[r2SCAN meta-GGA] MoZn₃N₄ (No. 31): average volume per atom = 12 Å3/atom [measured: volume = 12.33 Å³/atom (295 K, diffraction)]
[r2SCAN meta-GGA] omega-WB₂: average volume per atom = 9 Å3/atom [measured: volume = 8.91 Å³/atom (diffraction)]